Crystal, Space group, System, Method, Result, experimental value
TiRuNiAl, "P4mm, No. 99", -, GGA-PBEsol, lowest optical-branch frequency at the BZ center (negative for an imaginary mode) 170.9 1/cm; 300 K lattice-scattering resistivity in the basal plane 15.90 μΩ cm; phonon contribution to the c-axis resistivity at 300 K 44.50 μΩ cm; electron-phonon coupling strength λ 0.251; electron mean free path λ (300 K) 15.55 nm, -
boron nitride, "Fmm2, No. 42", +1% biaxial strain in the (010) plane, GFN1-xTB (tight binding), energy relative to the unstrained structure 6.032 meV/atom; mean biaxial stress (tension positive) 10.16 GPa, -
ordered Cd0.5Hg0.5S, "P-4m2, No. 115", -, GGA-PBEsol, V/N 25 Å^3/atom, -
beta-cristobalite silica, "I-42d, No. 122", +1% uniaxial strain along [001], GW (G0W0 from PBE), calculated minimum direct energy gap 8.911 eV, "unstrained SiO2 (P42/mnm): optical gap 8.75 eV (single crystal, 290 K, optical absorption threshold)"